At the PBE level, CuPt-ordered GaAs0.5Sb0.5 (R3m) (remark: doubtful) shows a density of states N(E) averaged over approximately E_F ± 0.2 eV of 0.027 states/eV per atom.

According to LAK, Y3Sc3FeP2 (Amm2) has an E_f of -0.6 eV atom⁻¹.

When SiO2 (P3221) is measured, the volume is 12.56 Å³/atom (diffraction). At the AM05 level, alpha-quartz SiO2 (P3221) shows a mean atomic volume of 12 Å3/atom.

At the PBE level, neutral interstitial Hg (Hg_{i}) in Cs2HgGeCl6 (Amm2) (30-atom cell, μ_i = μ_i(pure element)) (remark: doubtful: it includes the strain energy of another functional's geometry) shows a formation energy E_f of 1.7 eV.

At the PBE+D3(BJ) level, a (100) slab of KC (Immm) (11.7 Å thin film) (remark: doubtful: it includes the strain energy of another functional's geometry) shows a surface formation energy of 0.4 J/m^2.

At the SevenNet-l3i5 (machine-learned potential) level, a (110) slab of Heusler ZrCu2Al (Fm-3m) (8.7 Å thin film) shows a surface formation energy of 1.5 J/m^2.

At the SCAN level, an isolated sheet of 3R-MoSSe (4 layers thick) (remark: doubtful) shows a valence band maximum below the vacuum level of 3.7 eV.

According to PBE, KNaBi8O12I2 (Immm) has a mean atomic volume of 27 Å3/atom.

Experimentally, In0.5Ga0.5P (alloy, F-43m) has a band gap of 1.85 eV (direct). At the HSE06@PBE level, ordered In0.5Ga0.5P (Pmn21) shows a calculated smallest direct gap of 1.531 eV.

According to PBE, a (11-20) slab of ordered Cd0.5Hg0.5S0.5Te0.5 (P3m1) (4.5 Å thin film) has an avg. NN distance r_NN of 2.555 angstrom, an extent of the slab's atomic coordinates along the surface normal of 3.106 angstrom and a minimum nearest-neighbour distance of 2.477 angstrom.

According to PBE, a neutral Zr-on-Hf antisite (Zr_{Hf}) (site 2 of 2) in ordered Hf0.75Zr0.25O2 (P2/m) (periodic cell with 24 atoms) has an average outward displacement of the defect's nearest neighbors of 0.009 angstrom and a largest host-atom relaxation distance of 0.011 angstrom.

At the PBE level, a (11-20) slab of lanthanum yttrium oxide (P-3m1) (7.5 Å thin film) shows a calculated bandgap energy of 2.8 eV.

According to r2SCAN+SOC, a neutral vacant Zr site (Va_{Zr}) (next to 2 C and 4 N) in Zr2CN (P4/mmm) (periodic cell with 32 atoms) has a density of states N(E) averaged over approximately E_F ± 0.4 eV of 0.189 states/eV per atom.

According to PBEsol, a (11-20) slab of MoRh (P-6m2) (4.1 Å thin film) has a WF of 4.6 eV.

As measured, ZnS (sphalerite, F-43m) has a band gap of 3.7 eV (0 K). According to HSE03, zinc sulfide (P3m1) has a calculated largest energy gap near the Fermi level of 3.186 eV and a calculated energy of the lowest unoccupied state relative to the highest occupied state of 3.186 eV.

According to LDA, a Se dopant on a N site (Se_{N}) (site 1 of 3) in Ti6CN5 (P-1) (substituted fraction x = 1/10) (remark: doubtful: it includes the strain energy of another functional's geometry) has a substitutional energy of 5.9 eV.

At the r2SCAN level, Ba3Ti2SnO9 (Cmmm) (remark: doubtful: it includes the strain energy of another functional's geometry) shows an E_f of -3.1 eV atom⁻¹.

According to PBEsol, the (110) surface of Co2FeAl (P4/mmm) (8.1 Å film) has a magnetization M of 1.2 Bohr magnetons per atom.

At the r2SCAN+D3(BJ) level, an isolated sheet of Sb2SSeTe (R3m) (3 layers thick) (remark: doubtful) shows an electron affinity χ of 4.5 eV.

As measured, PtFe (P4/mmm) has a = 2.719, c = 3.722 Å (CuAu type (L1_0), primitive tetragonal cell, c/a = 1.369). As measured, PtFe (tetraferroplatinum, tetragonal, P4/mmm) has a density of 15.16 g/cm³. At the PBEsol level, L10 PtFe (P4/mmm) shows a lattice constant a of 2.687 angstrom, a c lattice constant of 3.712 angstrom, a volumetric mass density of 15.54 g/cc, an avg. NN distance r_NN of 2.656 angstrom and a minimum nearest-neighbour distance of 2.656 angstrom.

According to PBE+D3(BJ), ordered GaTe0.25Se0.125S0.625 (P3m1) (remark: doubtful: the cell and its end members may not have kept one structure) has a ΔH_mix relative to Ga4TeSe3 (P3m1) and Ga4TeS3 (P3m1) of 2.786 meV/atom.

According to PBE, a neutral vacant C site (Va_{C}) in Hf2CN (C2/m) (periodic cell with 32 atoms) has a density of states N(E) averaged over approximately E_F ± 0.4 eV of 0.243 states/eV per atom.

According to vdW-DF2, the (110) surface of Mn2CoPd (P4/mmm) (4.1 Å film) (remark: doubtful: it includes the strain energy of another functional's geometry) has a surface formation energy of 1.6 J/m^2.

At the r2SCAN level, ordered BiOI0.5Br0.5 (Pmn21) shows a mean high-frequency relative permittivity of 6.285 and a static refractive index n(0) averaged over directions of 2.507.

At the vdW-DF level, a neutral Nb-on-Ta antisite (Nb_{Ta}) in HfTa2NbC4 (C2/m) (periodic cell with 32 atoms) shows a density of states N(E) averaged over approximately E_F ± 0.4 eV of 0.311 states/eV per atom.

At the r2SCAN+rVV10 level, a Ta dopant on a Mo site (Ta_{Mo}) (next to 6 S) in Mo3CrS4Se4 (P3m1) (substituted fraction x = 1/9) (remark: doubtful: the moment doesn't fit the electron count, so bands are partly filled on this k-mesh) shows a calculated energy of the lowest unoccupied state relative to the highest occupied state of 0.000 eV.

At the WC level, a Sb dopant on a Se site (Sb_{Se}) in ordered Mg0.5Cd0.5S0.75Se0.25 (Cmmm) (-1% biaxial strain in the (010) plane ({001} in the parent tetragonal cell), 1/4 doping) (remark: doubtful: the moment doesn't fit the electron count, so bands are partly filled on this k-mesh) shows a total spin magnetic moment of the cell of 0.521 μB and a max. atomic spin moment m_s of 0.137 μB.

According to r2SCAN, a (10-10) slab of wurtzite lithium chloride (13.6 Å thin film) has a valence band maximum below the vacuum level of 7.8 eV.

According to r2SCAN, ordered Zr0.5Ti0.5PtSi (Pmn21) has a lattice constant a of 3.856 angstrom, a length of lattice vector b of 6.505 angstrom, a c lattice constant of 7.460 angstrom, a volumetric mass density of 10.39 g/cc, an avg. NN distance r_NN of 2.521 angstrom and a minimum nearest-neighbour distance of 2.423 angstrom.

According to SevenNet-l3i5 (machine-learned potential), ordered Al0.75Ga0.25Te0.75Se0.25 (Immm) has an E_f of -0.2 eV atom⁻¹.

At the rev-vdW-DF2 level, a neutral Mo-on-S antisite (Mo_{S}) (next to 3 Mo) in TiMoS4 (P-6m2) (periodic cell with 24 atoms) shows an average outward displacement of the defect's nearest neighbors of -0.162 angstrom and a largest host-atom relaxation distance of 0.280 angstrom.

At the LDA level, a (100) slab of MnP-type platinum silicide (5.6 Å thin film) (remark: doubtful: it includes the strain energy of another functional's geometry) shows a surface formation energy of 1.8 J/m^2.